Formula	Symmetry	Case	Functional	Result	observed
Ta₄AlC₃ MAX phase	-	Ge at the C position (site 1 of 2), dopant: Ge, 4.17%	M11-L	density of states within about 0.4 eV of the Fermi energy 0.327 states/eV per atom	-
Ca₂MgRh₃	No. 194	-	r²SCAN	V/N 18.5 Å³ per atom	-
Sn₅S₆Se₄	No. 8	In at the Sn position (next to 6 S), substituted fraction x = 1/10	HSE06+D3(BJ)	computed maximum gap around the Fermi energy 1.325 eV; computed energy of the lowest unoccupied state relative to the highest occupied state 0.000 eV	undoped SnS1.2Se0.8 (alloy, P-3m1): optical gap = 1.71 eV (300 K, piezoreflectance)
Hf6CN5	P2/m	neutral C-on-N antisite (site 3 of 3), 24-atom cell	GGA-PBEsol	density of states within about 0.4 eV of the Fermi energy 0.228 states/eV per atom	-